Calculated properties

In2GaN3 in P-3m1, No. 164, +2% (0001) biaxial strain by PBEsol (remark: without LO-TO splitting) => ω_max(Γ) 533 1/cm
NbTiCN in P3m1, No. 156 by r2SCAN (remark: without LO-TO splitting) => ω_max(Γ) 682 1/cm
B19 MoIr in Pmma by PBEsol (remark: without LO-TO splitting) => ω_max(Γ) 227 1/cm
delafossite copper indium oxide in R-3m, No. 166, at p = 6 GPa by PBEsol (remark: without LO-TO splitting) => ω_max(Γ) 697 1/cm; vs experimental value: CuInO2 (3-layer polytype, R-3m) at ambient pressure: highest zone-centre phonon 678 cm⁻¹ (powder, Raman)